Computed values

Nb4BSe5 in C2/m; r2SCAN; mean atomic volume: 20 Å³ per atom
InPt6Pd2 in P42/mnm; r2SCAN; mean atomic volume: 16 Å³ per atom
Ag7Sb in Fm-3m; r2SCAN; mean atomic volume: 18 Å³ per atom
VAuAl in P4/nmm; r2SCAN; mean atomic volume: 15 Å³ per atom
Ca4SiP in P4/mmm; r2SCAN; mean atomic volume: 28 Å³ per atom
VNi7Sb2As2 in I4/mmm; r2SCAN; mean atomic volume: 15 Å³ per atom
bismuth-II; r²SCAN+rVV10; mean atomic volume: 33 Å³ per atom [lab value: Bi (R-3m): volume 35.38 Å³/atom (diffraction)]
PuY2Sr3N6 in C2/m; r2SCAN; mean atomic volume: 16 Å³ per atom
BaMgAu2Si2 in P-3m1; r2SCAN; mean atomic volume: 22 Å³ per atom
Sr3Ir2O7 in I4/mmm; r2SCAN; mean atomic volume: 13 Å³ per atom
Al6MgO10 in Cm; r2SCAN; mean atomic volume: 9 Å³ per atom
C13H14ClN3O3Pt in P-1; r²SCAN+rVV10; mean atomic volume: 10 Å³ per atom
RhNi3Mg4 in R-3m; r2SCAN; mean atomic volume: 14 Å³ per atom
Re2O3Cl7 in P21/c; r²SCAN+rVV10; mean atomic volume: 22 Å³ per atom
SnCu2Tl2S4 in Ibam; r2SCAN; mean atomic volume: 23 Å³ per atom [lab value: volume 22.58 Å³/atom (175 K, diffraction)]
Ni2SeS in P3m1; r2SCAN; mean atomic volume: 17 Å³ per atom
double perovskite RhCuLa2O6; r2SCAN; mean atomic volume: 12 Å³ per atom
AlAgSr in P21/c; r2SCAN; mean atomic volume: 26 Å³ per atom
double perovskite CuBiCs2Br6; r²SCAN+rVV10; mean atomic volume: 33 Å³ per atom
AgPt3Sc4 in R-3m; r2SCAN; mean atomic volume: 18 Å³ per atom
PaMnKO5 in C2/c; r²SCAN+U; mean atomic volume: 16 Å³ per atom
TaZr14Sc in Amm2; r2SCAN; mean atomic volume: 23 Å³ per atom
Ni5Si2 in C2/c; r2SCAN; mean atomic volume: 11 Å³ per atom
NiRu3P4 in Pm; r2SCAN; mean atomic volume: 13 Å³ per atom
SnLaOS2 in P4/nmm; r2SCAN; mean atomic volume: 22 Å³ per atom
Ba6S5 in C2/m; r²SCAN+rVV10; mean atomic volume: 35 Å³ per atom
Zn3Ag5 in P4/mmm; r2SCAN; mean atomic volume: 16 Å³ per atom
ammonium aluminium borohydride in Fddd; r²SCAN+rVV10; mean atomic volume: 8 Å³ per atom [lab value: volume 8.94 Å³/atom (240 K, diffraction)]
KNp4O12 in Im-3m; r2SCAN; mean atomic volume: 17 Å³ per atom
Ag2TcBr4F2 in P-1; r²SCAN+rVV10; mean atomic volume: 22 Å³ per atom
CdRbCsCl4 in I4mm; r²SCAN+rVV10; mean atomic volume: 32 Å³ per atom
LiK2F4 in C2/m; r2SCAN; mean atomic volume: 14 Å³ per atom